DFT results

Q: What does r2SCAN meta-GGA give for PbSiGe$_2$ [P3m1] ((0001) in-plane biaxial strain of -0.75%)?
A: The density of states at the Fermi level is 0.201 states/eV per atom.

Task: estimate the DFT (PBE) result for ordered HgS$_{0.5}$Te$_{0.5}$ [P4/mmm] (constrained to the Eu$_2$STe lattice).
Answer: density of states within about 0.2 eV of the Fermi level 0.663 states/eV per atom and mean Fermi velocity 4.838 10⁵ m/s

Task: estimate the MACE-MPA-0+D3(BJ) (machine-learned potential) result for ordered GaTe$_{0.25}$Se$_{0.5}$S$_{0.25}$ [P3m1] (remark: without LO-TO splitting).
Answer: top optical phonon 297 cm⁻¹

Q: What does DFT (PBEsol) give for FeNiB$_2$ [Pmn2$_1$] (biaxially strained by +2% in the (001) plane, cell otherwise fixed) (remark: doubtful)?
A: The density of states within about 0.2 eV of the Fermi level is 0.311 states/eV per atom and the energy relative to the unstrained cell is 12.61 meV/atom.

Q: What does DFT-LDA give for ordered Ga$_{0.5}$Al$_{0.5}$P [P3m1] (external pressure of 10 GPa)?
A: The lattice constant a is 3.694 Å, the lattice constant c is 6.103 Å, the density is 3.652 g/cm³, the mean distance to the nearest neighbour is 2.269 Å, the shortest distance from Al to its first shell of neighbours is 2.269 Å and the longest distance from Al to its first shell of neighbours is 2.285 Å.

Task: estimate the WC result for Cd2SeTe [P-4m2] (+3% biaxial strain in the (001) plane).
Answer: volume 31 Å³ per atom

Task: estimate the DFT (PBE) result for PdNi$_9$Al$_2$ [P4/mmm] ((001) in-plane biaxial strain of -1%).
Answer: lattice constant a 3.564 Å, lattice constant c 10.85 Å, density 8.295 g/cm³, mean distance to the nearest neighbour 2.515 Å, shortest distance from Al to its first shell of neighbours 2.515 Å and longest distance from Al to its first shell of neighbours 2.520 Å

Q: What does DFT-LDA give for hexagonal CrSi$_2$ ((0001) in-plane biaxial strain of -2.25%) (remark: without LO-TO splitting)?
A: The top optical phonon is 508 cm⁻¹.
Measurements on unstrained CrSi2 (P6422) find a highest zone-centre phonon of 456 cm⁻¹ (single crystal, 295 K, circularly polarised Raman).

Q: What does DFT-LDA give for GaAl$_2$B$_2$As$_5$ [Imm2] (-3% uniaxial strain parallel to [100])?
A: The volume is 18 Å³ per atom.

Task: estimate the DFT-LDA result for lautite (CuAsS).
Answer: calculated band gap 0.0 eV

Q: What does DFT (PBEsol) give for CuGaW$_2$O$_8$ [P2]?
A: The shear modulus (Hill average) is 65.29 GPa and the Young's modulus (Hill average) is 174.1 GPa.

Task: estimate the PET-OMat-S (machine-learned potential) result for IrNi2AgAl4 [P4/mmm].
Answer: bulk modulus 153 GPa

Q: What does SCAN give for SrSnO$_3$ [Pm$\bar{3}$m] (constrained to the SrTiO$_3$ lattice)?
A: The lowest optical phonon at the zone centre (negative if imaginary) is 148.7 cm⁻¹.

Task: estimate the r2SCAN meta-GGA result for Sn2ZrTiO6 [R3m].
Answer: calculated band gap 2.3 eV

Task: estimate the TPSS result for B1 CdO (external pressure of 3 GPa) (remark: doubtful).
Answer: density of states within about 0.2 eV of the Fermi level 0.039 states/eV per atom

Task: estimate the DFT-LDA result for ordered Ga$_{0.5}$In$_{0.5}$As [P3m1].
Answer: density 5.629 g/cm³, mean distance to the nearest neighbour 2.490 Å, lattice constant a 4.098 Å, lattice constant c 13.57 Å and mean distance from the As site to its 4 nearest neighbours 2.522 Å

Q: What does MACE-MPA-0 (machine-learned potential) give for VMoP$_2$ [P$\bar{6}$m2]?
A: The lowest optical phonon at the zone centre (negative if imaginary) is 80.90 cm⁻¹.

Q: What does GW (G0W0 from PBEsol) give for 4H-SiC (external pressure of 4 GPa)?
A: The calculated band gap is 3.1 eV.
Experiment gives SiC (4H, P63mc) at ambient pressure a band gap of 3.23 eV (indirect).

Task: estimate the DFT (PBE) result for ordered Sc$_{0.25}$Ga$_{0.25}$Al$_{0.5}$N [Pm] (strained +5.4% in shear between [001] and [010]).
Answer: mean distance to the nearest neighbour 1.926 Å, shortest distance from Ga to its first shell of neighbours 1.927 Å and longest distance from Ga to its first shell of neighbours 1.998 Å

Task: estimate the SevenNet-0 (machine-learned potential) result for PtCoAl$_2$ [P4/mmm].
Answer: energy of formation -0.8 eV per atom

Q: What does PET-MAD-S 1.6 (machine-learned potential) give for W$_2$IrPt [Pmm2] ((100) in-plane biaxial strain of -1.5%)?
A: The volume is 15 Å³ per atom.

Task: estimate the DFT (PBE) result for CrNbO$_2$S$_2$ [Cmmm].
Answer: energy of formation -1.4 eV per atom

Task: estimate the DFT (PBE) result for Na3As-type Rb3As [P63/mmc] (-2% biaxial strain in the (0001) plane).
Answer: strain normal to the (0001) plane 0.774 %

Task: estimate the DFT (PBE) result for NdCrSe$_3$ [Pnma] (remark: 4f levels left out).
Answer: calculated gap between filled and empty bands at the mesh's k-points, which can be wider than the band gap (0 if under 0.1 eV) 0.15 eV